## BaSrBi2O2Se3 (Cm)
MACE-MPA-0 (machine-learned potential) results
lowest zone-center optical phonon frequency (negative if imaginary): 28.90 cm-1

## MgB2GeN4 (I-42m)
GW (G₀W₀@HSE06) results
calculated VBM–CBM gap: 4.88 eV

## GaIn4As4N (Imm2)
HSE06 results
calculated VBM–CBM gap: 0.00 eV

## α-tin selenide, uniaxial strain ∥ [100]: -0.8%
r2SCAN+rVV10 results
longest Se–neighbour distance in the first coordination sphere: 2.768 Å
average Poisson strain: 0.208 %

## Al2InN3 (I-4m2), 10 GPa
PBEsol results
lowest zone-center optical phonon frequency (negative if imaginary): 152.6 cm-1
mean κ_lat (T = 300 K): 104.2 W/m·K
κL (⊥ c, 300 K): 130.3 W/m·K
mean κ_lat of the monoisotopic crystal at T = 300 K: 105.0 W/m·K

## ordered Mg0.5Cd0.5SiSb2 (I-4)
Hartree-Fock results
elastic stiffness constant C44: 43.55 GPa
maximum zone-centre phonon frequency ω_max of the modelled cell: 374.0 cm-1
Poisson's ratio (Voigt–Reuss–Hill average): 0.239
polycrystalline longitudinal sound velocity: 4.646 km/s
polycrystalline shear wave velocity: 2.721 km/s
elastic Debye temperature θD: 284.1 K

## MgSiO3 post-perovskite (Cmcm), +3.38% shear strain between [010] and [100]
HISS results
lowest zone-center optical phonon frequency (negative if imaginary): 206.8 cm-1

## LaNi2Mg (R-3m)
SevenNet-l3i5 (machine-learned potential) results
atomic volume: 19.6 Å3/atom

## Ti2NiAl8 (P4/mmm)
optPBE-vdW results
formation energy from the elements: -0.42 eV per atom

## CoPtSi4 (P4/mmm)
PBEsol results
ρ0λ within the basal plane: 15.30 10⁻¹⁶ Ω m²
ρλ along the c-axis: 19.21 10⁻¹⁶ Ω m²
Poisson's ratio (Voigt–Reuss–Hill average): 0.366
polycrystalline longitudinal sound velocity: 5.835 km/s
polycrystalline shear wave velocity: 2.683 km/s
elastic Debye temperature θD: 372.9 K

## OTeY (Cmce)
r2SCAN results
calculated density: 6.193 g/cm^3
average nearest-neighbour interatomic distance: 2.464 Å
lattice constant a: 13.33 Å
length of lattice vector b: 6.135 Å
lattice parameter c: 6.099 Å
mean distance between the Te site and its first-shell neighbors: 2.792 Å

## AsBiK2Li4 (Pmm2)
PBEsol+D3(BJ) results
hole conductivity effective mass (directional harmonic mean): 0.251 m_0
Voigt–Reuss–Hill shear modulus: 13.98 GPa
isotropic Young's modulus in the Voigt–Reuss–Hill (VRH) scheme: 34.28 GPa
maximum zone-centre phonon frequency ω_max of the modelled cell: 438.8 cm-1
energy relative to the composition-weighted average of KLi2Bi and KLi2As in their Pmmn forms: 12.42 meV/atom
Poisson's ratio (Voigt–Reuss–Hill average): 0.226

## O5SSeTl2 (P1)
r2SCAN results
lowest zone-center optical phonon frequency (negative if imaginary): 28.49 cm-1

## AgAu2Zn (P4mm)
LDA results
atomic volume: 15.4 Å3/atom

## LaPtSb (F-43m)
PBEsol results
remark: doubtful: the gap is so narrow that the bands may be inverted
hole conductivity effective mass (directional harmonic mean): 0.072 m_0

## Zr2As (I4/mmm), +2% uniaxial strain along [001], other dimensions held
mTASK results
calculated VBM–CBM gap: 0.00 eV

## SeZr (P4/nmm)
HSE06 results
D(E) averaged from about 0.2 eV below to about 0.2 eV above EF: 0.531 states/eV per atom
average band velocity magnitude at EF: 3.037 10⁵ m/s

## Zr3Ti3Ge2As (P-62m)
r2SCAN+D3(BJ) results
D(E) averaged from about 0.2 eV below to about 0.2 eV above EF: 0.347 states/eV per atom

## PtSnSe4 (C2/m)
rVV10 results
D(E) averaged from about 0.4 eV below to about 0.4 eV above EF: 0.193 states/eV per atom
maximum zone-centre phonon frequency ω_max of the modelled cell: 209.9 cm-1

## Al2N (R-3m)
SCAN+rVV10 results
formation energy from the elements: -0.72 eV per atom

## strontium monogermanide (SrGe) (P2_1/m)
PBEsol results
atomic volume: 27.9 Å3/atom
observed: SrGe (Cmcm): volume 28.46 Å³/atom (diffraction)

## ordered NbOI0.5Br1.5 (P1)
r2SCAN+D3(BJ)-ATM results
formation energy from the elements: -1.84 eV per atom

## Se2SnTe2Zn2 (P2), 6 GPa
PBEsol results
atomic volume: 24.8 Å3/atom

## α-Ti (P63/mmc), +0.5% biaxial strain in the (10-10) plane
optB86b-vdW results
atomic volume: 17.0 Å3/atom
observed: unstrained Ti (P63/mmc): volume 17.64 Å³/atom (diffraction)

## ordered Si0.75Ge0.25 (C2/m)
r2SCAN results
atomic volume: 20.7 Å3/atom

## Cl2F6IRb3 (C2/m)
r2SCAN results
CBM effective mass: 1.17 m_0

## GaRh2Ti (I4/mmm)
PBEsol results
elastic stiffness constant C13: 175.2 GPa
elastic stiffness constant C33: 312.7 GPa
elastic stiffness constant C44: 107.7 GPa
c-axis Drude plasma frequency: 7.491 eV
direction-averaged ρλ: 14.98 10⁻¹⁶ Ω m²
ρλ along the c-axis: 5.463 10⁻¹⁶ Ω m²

## ordered IrIn0.5Ga0.5 (P4/mmm)
r2SCAN results
calculated density: 15.44 g/cm^3
average nearest-neighbour interatomic distance: 2.665 Å
lattice constant a: 2.988 Å
lattice parameter c: 6.856 Å
mean distance between the indium site and the 8 closest atoms: 2.845 Å

## Al4AsS3 (I4/mmm), under uniaxial strain of +3.6% in the [001] direction, other dimensions fixed
rVV10 results
D(E) averaged from about 0.2 eV below to about 0.2 eV above EF: 0.327 states/eV per atom

## AgAuSn4 (P4/mmm)
PET-OMat-S (machine-learned potential) results
lowest zone-center optical phonon frequency (negative if imaginary): 26.42 cm-1

## Ag3LiSSe3Ti (R3m)
PBEsol results
CBM effective mass: 1.56 m_0

## cubic dicalcium germanide
PET-OMat-S (machine-learned potential) results
remark: without LO-TO splitting
highest-frequency Γ mode without LO–TO splitting: 182 cm-1